Simulation summary

the learned potential PET-MAD, at its own relaxed structure and not DFT's predicts that LaMg2OsO6 (space group R-3) has a V_0 (MLIP-relaxed structure) of 13.14 Å³/atom, a formation energy ΔE_f with structures relaxed and evaluated by a machine-learned interatomic potential of -2.426 eV/atom and a ΔE_MLIP vs. competing phases (all phases MLIP-relaxed) of 149 meV/atom.
the learned potential PET-MAD, at its own relaxed structure and not DFT's gives Cs2RbLiF4 (space group Pmc21) a V_0 (MLIP-relaxed structure) of 22.36 Å³/atom, a formation energy ΔE_f with structures relaxed and evaluated by a machine-learned interatomic potential of -2.908 eV/atom and a ΔE_MLIP vs. competing phases (all phases MLIP-relaxed) of 52 meV/atom.
the learned potential PET-MAD, at its own relaxed structure and not DFT's gives YTa2C3 (space group P-3m1) a V_0 (MLIP-relaxed structure) of 12.45 Å³/atom, a formation energy ΔE_f with structures relaxed and evaluated by a machine-learned interatomic potential of -0.626 eV/atom and a ΔE_MLIP vs. competing phases (all phases MLIP-relaxed) of 4 meV/atom.
the learned potential PET-OMATPES, at its own relaxed structure and not DFT's predicts that Hf7Ni4Sn3 (space group P63/mmc) has a V_0 (MLIP-relaxed structure) of 18.40 Å³/atom, a formation energy ΔE_f with structures relaxed and evaluated by a machine-learned interatomic potential of -0.341 eV/atom and a ΔE_MLIP vs. competing phases (all phases MLIP-relaxed) of 200 meV/atom.
the learned potential PET-MAD, at its own relaxed structure and not DFT's predicts that RuP3 (space group P-1) has a V_0 (MLIP-relaxed structure) of 15.91 Å³/atom, a formation energy ΔE_f with structures relaxed and evaluated by a machine-learned interatomic potential of -0.539 eV/atom and a ΔE_MLIP vs. competing phases (all phases MLIP-relaxed) of 60 meV/atom.
the learned potential PET-OMATPES, at its own relaxed structure and not DFT's gives U4C2As2O (space group C2/m) a V_0 (MLIP-relaxed structure) of 18.50 Å³/atom, a formation energy ΔE_f with structures relaxed and evaluated by a machine-learned interatomic potential of -1.175 eV/atom and a ΔE_MLIP vs. competing phases (all phases MLIP-relaxed) of 81 meV/atom.
the learned potential PET-OMATPES, at its own relaxed structure and not DFT's predicts that Rb3Mn4F13 (space group I4/mmm) has a V_0 (MLIP-relaxed structure) of 13.78 Å³/atom, a formation energy ΔE_f with structures relaxed and evaluated by a machine-learned interatomic potential of -2.956 eV/atom and a ΔE_MLIP vs. competing phases (all phases MLIP-relaxed) of 76 meV/atom.
In the lab, BiCrO3 (C2/c) shows a volume of 11.77 Å³/atom (50 K, diffraction). the learned potential PET-OMATPES, at its own relaxed structure and not DFT's gives BiCrO3 (space group P1) a V_0 (MLIP-relaxed structure) of 13.21 Å³/atom, a formation energy ΔE_f with structures relaxed and evaluated by a machine-learned interatomic potential of -1.730 eV/atom and a ΔE_MLIP vs. competing phases (all phases MLIP-relaxed) of 160 meV/atom.